Calculated properties

[r2SCAN+U] CsFeO₂ (space group Cc): computed energy gap = 3.70 eV
[HSE06] BiIrS₃ (space group R3̄): computed energy gap = 0.97 eV
[HSE06] KNa₅O₃ (space group P3m1): computed energy gap = 2.62 eV
[HSE06] Sn₂SbS₂I₃ (space group Cmc2₁): computed energy gap = 1.36 eV; vs measured: Sn2SbS2I3 (Cmcm): band gap 1.64 eV (powder, diffuse reflectance)
[r²SCAN] PaIr₃B (space group Pm3̄m): computed energy gap = 0.00 eV
[an optimally tuned hybrid with spin-orbit coupling] Pb2SnF6 (space group Cm): computed energy gap = 5.49 eV
[HSE06] AgSiBO₄ (space group R3̄m): computed energy gap = 3.97 eV
[r2SCAN+D4] SbCl₃·H₂O (space group P2₁/m): computed energy gap = 3.84 eV
[PBE] PrCo₅P₃ (space group Cmcm) (remark: 4f levels left out): computed energy gap = 0.00 eV
[PBE] CsRuP (space group P4/nmm): computed energy gap = 0.00 eV
[HSE06] orthorhombic perovskite CsSrCl₃: computed energy gap = 6.76 eV
[PBE] CsFe₂O₃Cl (space group P6₃22): computed energy gap = 1.13 eV
[HSE06] Mg₇Zr₂S₁₁ (space group C2/m): computed energy gap = 2.44 eV
[HSE06] MgPdO₃ (space group R3̄): computed energy gap = 3.32 eV
[HSE06] BaSrAlVO₆ (space group F4̄3m): computed energy gap = 2.61 eV
[r²SCAN] YbIrIn₅ (space group P4/mmm): computed energy gap = 0.00 eV
[HSE06] AgHgSCl (space group P2/m): computed energy gap = 2.29 eV
[r2SCAN+rVV10] TlBiPo₂ (space group Fd3̄m): computed energy gap = 0.31 eV
[an optimally tuned hybrid with spin-orbit coupling] CsAlI₄ (space group I4̄): computed energy gap = 5.89 eV
[r2SCANh] Sr₂InNbO₆ (space group P2₁/c): computed energy gap = 5.14 eV
[an optimally tuned hybrid] V₂O₅ (space group C2/m): computed energy gap = 3.88 eV; vs measured: V2O5 (Pmmn): band gap 2.24 eV (single crystal, semiconducting state)
[r2SCAN+rVV10] Ga(OH)F2 (space group C2/c): computed energy gap = 4.50 eV
[r2SCAN+rVV10] Y(BH₄)Br₂ (space group Imm2): computed energy gap = 3.73 eV
[r²SCAN] ThRh4B4 (space group P42/nmc): computed energy gap = 0.00 eV; vs measured: band gap 0 eV (a metal, no gap)